tolovkite (IrSbS) (space group P213)
functional: HSEsol
calculated VBM–CBM gap: 2.18 eV

hexagonal GaAl2C (space group P63/mmc), (10-10)-oriented surface, 13.2 Å film
functional: PBEsol
calculated VBM–CBM gap: 0.00 eV

hexagonal ScCuIn (space group P-62m), (10-10)-oriented surface, 12.7 Å film
functional: HISS
calculated VBM–CBM gap: 0.00 eV

monoclinic Zr2Sn3S5Se5 (space group Cm)
functional: r2SCAN
calculated VBM–CBM gap: 0.29 eV

orthorhombic LiLa2O3H (space group Immm), (010)-oriented surface, 7.5 Å film
functional: BLYP
calculated VBM–CBM gap: 2.99 eV

RhAl8 (space group I4/mmm), (110) surface, 11.9 Å film
functional: HSEsol
calculated VBM–CBM gap: 0.00 eV

orthorhombic Y2FeNiGe4 (space group Amm2), (010)-oriented surface, 10.2 Å film
functional: HSE06
calculated VBM–CBM gap: 0.00 eV

monoclinic Mg2CdZnS4 (space group Cm), (010)-oriented surface, 4.0 Å film
functional: HSE06
calculated VBM–CBM gap: 4.19 eV

HgZnS2, (110) film, about 8 Å thick (on the ordered crystal's own axes), with Se for the outermost S
functional: r2SCAN
calculated VBM–CBM gap: 1.72 eV

tetragonal MgEr2 (space group I4/mmm)
functional: PBEsol
calculated VBM–CBM gap: 0.00 eV

W (space group Pm-3n), (311) surface, 4.4 Å film
functional: HSE06
calculated VBM–CBM gap: 0.00 eV
measured: bulk W (β, Pm-3n): band gap 0 eV (a metal, no gap)

Ba3Ag4Sn2 (space group C2/m), (001) surface, 9.3 Å film
functional: HSE06
calculated VBM–CBM gap: 0.00 eV

tetragonal SrB2C2 (space group I4/mcm)
functional: GW (G₀W₀@HSE06)
calculated VBM–CBM gap: 1.09 eV

InPS2Se2 (space group C2), (100) surface, 11.8 Å film
functional: r2SCAN
calculated VBM–CBM gap: 1.90 eV

Cu3BiS4 (space group Pmn21), (010) surface, 13.0 Å film
functional: HSE06
calculated VBM–CBM gap: 0.00 eV

orthorhombic Zr2Ru3NiSi2Ge (space group Amm2)
functional: HSE06
calculated VBM–CBM gap: 0.00 eV

zircon-type YbVO4
functional: SOGGA
remark: 4f levels left out
calculated VBM–CBM gap: 2.87 eV
measured: band gap 3.79 eV (optical absorption)

rhombohedral NaTmS2 (space group R-3m)
functional: HSE06
remark: doubtful
calculated VBM–CBM gap: 2.97 eV

monoclinic ScAgF4 (space group P21/c), (010)-oriented surface, 5.2 Å film
functional: LDA
calculated VBM–CBM gap: 3.37 eV

TiNiAl2 (space group Cmcm)
functional: HSE06
calculated VBM–CBM gap: 0.00 eV

Hf2TaS3Te3 (space group Cm), sheet, 2 layers
functional: rMS-RPBEl
calculated VBM–CBM gap: 0.00 eV

monoclinic K2LaBiSe4 (space group P2/m)
functional: HSE06
calculated VBM–CBM gap: 2.44 eV

orthorhombic RbKAuAs (space group Ama2)
functional: r2SCAN
calculated VBM–CBM gap: 1.26 eV

hexagonal Ta4AuC2As (space group P-6m2)
functional: HSE06
calculated VBM–CBM gap: 0.00 eV